compound	space group	system	functional	remark	result	observed
MnHfF6	Fm-3m	Nb substituting for Hf, 1 in 4	r2SCAN	doubtful: the run may have ended in a false, metastable or unconverged electronic or spin state	substitution energy 4.40 eV	-
Ba3Au	R-3m	(11-20) surface, 11.5 Å film	LDA	-	theoretical band-gap energy 0.00 eV	-
orthorhombic lanthanum palladium gallium silicide LaPdGa2Si	Imm2	(100) face, 12.5 Å thick film	PBEsol	-	DOS near EF (about ±0.2 eV) 0.405 states/eV per atom	-
Pd6CuZn2	Fmmm	(100) surface, 4.0 Å film	HSEsol	-	DOS near EF (about ±0.2 eV) 0.263 states/eV per atom	-
tetragonal hafnium zirconium titanium arsenide HfZrTi2As2	I4mm	neutral Hf-site vacancy, supercell of 30 atoms	r2SCAN	-	DOS near EF (about ±0.4 eV) 0.644 states/eV per atom	-
orthorhombic BCuSTe	I212121	-	HSE03+SOC	-	electron effective mass m* 0.37 m_0	-
RbCo3O6	C2/m	(010) surface, 8.4 Å film	r2SCAN	-	total magnetic moment per atom 0.40 μB/atom	-
scheelite-type potassium tetraoxotechnetate(VII)	-	-	r2SCAN	-	atomic volume 16.7 Å^3/atom	volume = 16.99 Å³/atom (diffraction)
monoclinic magnesium aluminum sulfide Mg2Al2S5	C2/m	-	MACE-MPA-0+D3(BJ) (machine-learned potential)	-	atomic volume 19.6 Å^3/atom	-
trigonal barium strontium nickel fluoride BaSrNiF6	P3m1	-	r2SCAN	-	G_VRH 36.17 GPa; Hill Young's modulus EH 95.03 GPa; largest single-site spin moment (m_max) 1.742 Bohr magnetons; Poisson's ratio νH in the Hill approximation 0.314; polycrystalline longitudinal elastic wave velocity vl 4.950 km s⁻¹; aggregate shear-wave velocity VS 2.579 km s⁻¹	-
AgGaS2	Pmn21	(100) surface, 7.8 Å film	r2SCAN	-	ionization potential (IP) 5.98 eV	-
GeAs2	Pbam	sheet, 1 layer	r2SCAN+D3(BJ)-ATM	-	cleavage energy Ecl 0.31 J m⁻²	-
tetragonal Ti2Pd2In intermetallic	P4/mbm	(100) face, 7.4 Å thick film	HSE06	-	WF 3.81 eV	-
Pt4Cu	I4/m	(110) surface, 12.9 Å film	MEAM (force field)	-	surface energy σ 2.44 J m⁻²	-
triclinic lithium thallium manganese bromide Li2TlMnBr6	P-1	neutral Br-site vacancy (site 3 of 3), supercell of 30 atoms	PBEsol	-	net magnetic moment of the simulation cell (spin only) 13 Bohr magnetons; largest single-site spin moment (m_max) 4.151 Bohr magnetons	-
4H-germanium	P63/mmc	-	HSE06	-	theoretical band-gap energy 0.62 eV	-